Ga3AsTe3 (space group #160) (P = 3 GPa) was studied in GGA-PBEsol, where its a equals 9.749 Å, its cell parameter along the c axis equals 6.033 Å, its calculated density equals 6.690 g/cc, its mean NN distance equals 2.808 Å, its minimum first-shell distance around Ga equals 2.884 Å and its distance from gallium to the furthest atom in its first coordination sphere equals 3.210 Å.
Ga2MnV3C2 (space group #156) was studied in r²SCAN, where its a equals 2.922 Å, its cell parameter along the c axis equals 12.72 Å, its calculated density equals 6.555 g/cc and its mean NN distance equals 2.177 Å.
Ni2Pt2Co3Fe3 (space group #99) was studied in GGA-PBEsol, where its a equals 2.779 Å, its cell parameter along the c axis equals 15.17 Å, its calculated density equals 12.07 g/cc and its mean NN distance equals 2.451 Å.
CaGe4O9 (space group #5) ((010)-plane biaxial strain: -0.5%) was studied in r²SCAN, where its a equals 7.182 Å, its b equals 11.18 Å, its cell parameter along the c axis equals 4.703 Å, its calculated density equals 4.650 g/cc, its mean NN distance equals 1.806 Å and its minimum first-shell distance around O equals 1.742 Å. Experiment gives unstrained CaGe4O9 (hexagonal) a density of 4.61 g/cm³.
KYIn2Cl6 (space group R3) (R3 order with 40% unlike pairs) was studied in r²SCAN, where its a equals 7.886 Å, its cell parameter along the c axis equals 17.82 Å, its calculated density equals 2.961 g/cc and its mean NN distance equals 2.780 Å.
CoNi2Pd (space group P4/mmm) was studied in GGA-PBEsol, where its a equals 2.563 Å, its cell parameter along the c axis equals 7.015 Å, its calculated density equals 10.19 g/cc, its mean NN distance equals 2.461 Å, its minimum first-shell distance around Co equals 2.427 Å and its distance from cobalt to the furthest atom in its first coordination sphere equals 2.563 Å.
Co2Zr2HfSc2 (space group #1) (+2% axial strain in the [100] direction) was studied in r²SCAN, where its a equals 5.897 Å, its b equals 6.579 Å, its cell parameter along the c axis equals 7.868 Å, its calculated density equals 6.906 g/cc, its mean NN distance equals 2.582 Å and its minimum first-shell distance around Zr equals 2.520 Å.
HfTiMo2N2 (space group Pm) was studied in r²SCAN, where its a equals 4.784 Å, its b equals 3.004 Å, its cell parameter along the c axis equals 5.317 Å, its calculated density equals 9.698 g/cc, its mean NN distance equals 2.114 Å and its angle β between the conventional lattice vectors a and c equals 91.15 °.
silver(II) hexafluoroantimonate (space group #2) was studied in r2SCAN+D3(BJ) (remark: doubtful: two programs disagree under rVV10), where its a equals 5.079 Å. Measurements on it find a = 5.224, b = 5.467, c = 8.779 Å (single crystal, single-crystal X-ray diffraction, on the paper's own axes).
Within r²SCAN, NiPt5Ge3 (space group #38) is found to have an a of 3.579 Å, a b of 11.52 Å, a cell parameter along the c axis of 6.525 Å, a calculated density of 15.46 g/cc, a mean NN distance of 2.451 Å and a minimum first-shell distance around Ge of 2.385 Å.
Within r²SCAN, Al3Ti4 (space group #191) (+1% axial strain in the [11-20] direction) is found to have an a of 5.157 Å, a cell parameter along the c axis of 4.920 Å, a calculated density of 3.970 g/cc, a mean NN distance of 2.574 Å, a minimum first-shell distance around Ti of 2.266 Å and a distance from titanium to the furthest atom in its first coordination sphere of 3.203 Å.
Within r²SCAN, Zr3NbTi2Ge4 (space group Amm2) is found to have an a of 3.729 Å, a b of 9.831 Å, a cell parameter along the c axis of 9.764 Å, a calculated density of 6.985 g/cc, a mean NN distance of 2.645 Å and a minimum first-shell distance around Nb of 2.651 Å.
pentacene (space group #2) (P = 2 GPa) was studied in HSE06+D3 (remark: doubtful: two programs disagree under rVV10), where its a equals 6.008 Å. As measured, C22H14 (P-1) has a = 6.239, b = 7.636, c = 14.33 Å (single crystal, 90 K, single-crystal XRD, on the paper's own axes).
Zr6N (space group P-31m) (+1% uniaxial strain along [11-20]) was studied in r²SCAN, where its a equals 5.686 Å, its cell parameter along the c axis equals 5.169 Å, its calculated density equals 6.399 g/cc, its mean NN distance equals 2.259 Å, its minimum first-shell distance around Zr equals 2.255 Å and its distance from zirconium to the furthest atom in its first coordination sphere equals 2.268 Å.
Within GGA-PBEsol, InAuMg2S4 (space group #42) is found to have an a of 8.125 Å, a b of 8.126 Å, a cell parameter along the c axis of 11.13 Å, a calculated density of 4.417 g/cc and a mean NN distance of 2.453 Å.
Within r²SCAN, GaHg2CuS4 (space group #5) is found to have an a of 8.011 Å, a b of 10.98 Å, a cell parameter along the c axis of 5.665 Å, a calculated density of 6.246 g/cc and a mean NN distance of 2.363 Å.
Within r2SCAN+D3(BJ), C18H16N4O2 (space group #2) (P = 2 GPa) is found to have an a of 5.091 Å, a b of 6.772 Å, a calculated density of 1.667 g/cc, a mean NN distance of 1.153 Å, a minimum first-shell distance around H of 1.078 Å and a distance from hydrogen to the furthest atom in its first coordination sphere of 1.092 Å. Experimentally, C18H16N4O2 (P-1) has a = 5.416, b = 7.29, c = 10.426 Å (single crystal, 293 K, single-crystal X-ray diffraction, on the paper's own axes).
Within r²SCAN, RhRu5 (space group #12) is found to have an a of 9.739 Å, a b of 2.702 Å, a cell parameter along the c axis of 12.69 Å, a calculated density of 12.45 g/cc, a mean NN distance of 2.627 Å and an angle β between the conventional lattice vectors a and c of 103.6 °.
Within r²SCAN, In3CoAu3Pd2 (space group #189) (P = 5 GPa) is found to have an a of 7.681 Å, a cell parameter along the c axis of 2.958 Å, a calculated density of 13.26 g/cc, a mean NN distance of 2.730 Å and an average nearest-neighbor distance at the 11-coordinate Co site of 2.748 Å.
Within GGA-PBEsol, Ti2MnFeIr2Al2 (space group P-4m2) is found to have an a of 4.204 Å, a cell parameter along the c axis of 5.931 Å, a calculated density of 10.22 g/cc and a mean NN distance of 2.570 Å.
Within GGA-PBEsol, ZnLi2GeS4 (space group #5) is found to have an a of 7.861 Å, a b of 10.18 Å, a cell parameter along the c axis of 5.559 Å, a calculated density of 2.958 g/cc and a mean NN distance of 2.285 Å. When ZnLi2GeS4 (α, orthorhombic) is measured, the density is 2.922 g/cm³ (calculated from X-ray cell).
HfVO4 (space group C2/m) was studied in HSE, where its a equals 12.65 Å, its b equals 3.854 Å, its cell parameter along the c axis equals 6.618 Å, its calculated density equals 6.319 g/cc, its mean NN distance equals 1.876 Å and its angle β between the conventional lattice vectors a and c equals 107.1 °.
AgPd2Cr (space group #123) (P = 16 GPa) was studied in GGA-PBEsol, where its a equals 3.865 Å, its cell parameter along the c axis equals 3.659 Å, its calculated density equals 11.32 g/cc and its mean NN distance equals 2.661 Å.
Within HSE, PbGe3SSe3 (space group #8) is found to have an a of 14.41 Å, a b of 3.979 Å, a cell parameter along the c axis of 6.931 Å, a calculated density of 5.878 g/cc, a mean NN distance of 2.633 Å and an angle β between the conventional lattice vectors a and c of 99.32 °.